Crystal & Symmetry & Case & Theory & Result & measured \\
\hline
CuSrSb$_{2}$O$_{5}$ & P-1 & - & r2SCAN & volume 15.6 Å³/atom & - \\
Pt$_{3}$Ru$_{2}$V$_{5}$ & Cmmm & - & r2SCAN & volume 13.9 Å³/atom & - \\
chalcopyrite-ordered GaInAs$_{2}$ & - & - & r2SCAN+rVV10 & net moment 0.00 μB/atom & - \\
LaTiVO6 & Pna21 & - & r2SCAN & net moment 0.00 μB/atom & - \\
CoMnLuSi$_{2}$ & P4/nmm & (102) slab & PBEsol & work function 3.90 eV & - \\
MgBi$_{2}$PbO$_{8}$ & P-1 & - & r2SCAN & density 8.13 g/cm³; energy above competing phases 36 meV/atom & - \\
Ga$_{3}$MoZr & Pmma & - & r2SCAN & volume 16.9 Å³/atom & - \\
LaSbTe$_{3}$ & P2$_{1}$/m & - & r2SCAN+rVV10 & density 6.64 g/cm³; energy above competing phases 29 meV/atom; cohesive energy 3.91 eV/atom; states at Fermi level 0.18 per eV per atom & - \\
Na4WSe4S & P-1 & - & r2SCAN & energy of formation -0.95 eV/atom & - \\
Ga$_{2}$Fe$_{3}$Ag$_{3}$O$_{3}$F$_{12}$ & R32 & - & r2SCAN & theoretical least direct gap 1.17 eV & - \\
Ag2CrCO2F6 & P-1 & start: HSE06 & DFT (HSE06) & band gap of the HSE06 run from which G0W0 starts 1.84 eV & - \\
RhFe$_{2}$ & P-3m1 & double counting: fixed, bands: r2scan, kelvin: 600 & r2SCAN+DMFT at 600 K with a fixed double counting, paramagnetic & paramagnet's gap by DMFT 0.0 eV; paramagnet's largest lasting local moment along one axis by DMFT 2.57 μB; largest instantaneous local moment along one axis by DMFT 2.80 μB & - \\
Zn$_{2}$SeS & Pna2$_{1}$ & - & G0W0@r2SCAN & electrons' onset of fast impact ionisation by G0W0 8.1 eV; holes' onset of fast impact ionisation by G0W0 12.5 eV; lifetime of electrons 15 eV above the conduction bottom by G0W0 0.68 fs; theoretical band gap by G0W0, as the ionisation rates use it 3.16 eV & - \\
YTi3N5 & P63/mmc & - & r2SCAN & density 4.89 g/cm³; energy above competing phases 216 meV/atom; cohesive energy 6.25 eV/atom & - \\
AgGaS2 & I4/mcm & - & r2SCAN & density 4.98 g/cm³; energy above competing phases 78 meV/atom; cohesive energy 3.46 eV/atom & AgGaS2 (chalcopyrite, I-42d): density 4.72 g/cm³ (X-ray) \\
Ni$_{4}$MoP & P2$_{1}$/m & - & r2SCAN & energy of formation -0.26 eV/atom & - \\
HfMgN$_{2}$ & I4$_{1}$/amd & - & r2SCAN & bulk modulus 206 GPa & - \\
tungsten telluride & Pnnm & - & r2SCAN+rVV10 & density 10.23 g/cm³; cohesive energy 4.33 eV/atom; states at Fermi level 0.321 per eV per atom & WTe2 (orthorhombic, Pmn21): density 9.43 g/cm³ (298 K) \\
Ni$_{5}$Sc & P6$_{3}$mc & - & r2SCAN & volume 12.1 Å³/atom & Ni5Sc (P6/mmm): volume 12.34 Å³/atom (diffraction) \\
Gd$_{2}$Ca$_{2}$O$_{5}$ & P6$_{3}$/mmc & - & r2SCAN & density 5.24 g/cm³; energy above competing phases 139 meV/atom; cohesive energy 6.29 eV/atom & - \\
Al4GeO8 & Cmm2 & - & HSE06 & net moment 0.00 μB/atom & - \\
BeB$_{9}$O$_{16}$H$_{3}$ & P1 & - & r2SCAN & shear modulus 137 GPa; Young's modulus 312 GPa & - \\
Rb$_{3}$Al$_{2}$NO$_{2}$F$_{10}$ & Pmm2 & - & G0W0@r2SCAN & least direct gap by G0W0 from r2SCAN 7.56 eV; excess of the least direct gap over the band gap by G0W0 from r2SCAN 0.03 eV & - \\
Ru2WO6 & P21/c & - & r2SCAN & density 8.29 g/cm³; energy above competing phases 21 meV/atom; cohesive energy 5.78 eV/atom; states at Fermi level 0.19 per eV per atom & - \\
Co$_{2}$BaN$_{2}$ & I4/mcm & (001) slab & r2SCAN & work function 1.52 eV & - \\
Ta$_{2}$MgN$_{4}$ & Cmcm & - & r2SCAN & energy of formation -1.21 eV/atom & - \\
Li2Cu2O3 & Immm & - & r2SCAN & density 4.16 g/cm³; cohesive energy 4.06 eV/atom & - \\
GeIr$_{2}$O$_{7}$ & P2$_{1}$/c & - & r2SCAN+rVV10 & volume 10.1 Å³/atom & - \\
AgLi$_{2}$As & Cmcm & - & r2SCAN+rVV10 & volume 17.5 Å³/atom & - \\
V3Mn2C2 & I4/mmm & double counting: fixed, bands: pbesol, kelvin: 600 & PBEsol+DMFT at 600 K with a fixed double counting & magnetic ions' share of the states at the poorer edge of the gap by DMFT, taken as 0 if there is no gap or a wide band sets it 0.00 % & - \\
Cr3RuN & Pm-3m & - & r2SCAN & net moment 0.00 μB/atom & - \\
Sc$_{2}$Mn$_{2}$Ba$_{3}$Si$_{2}$O$_{5}$ & I4/mmm & - & r2SCAN & volume 17.9 Å³/atom & - \\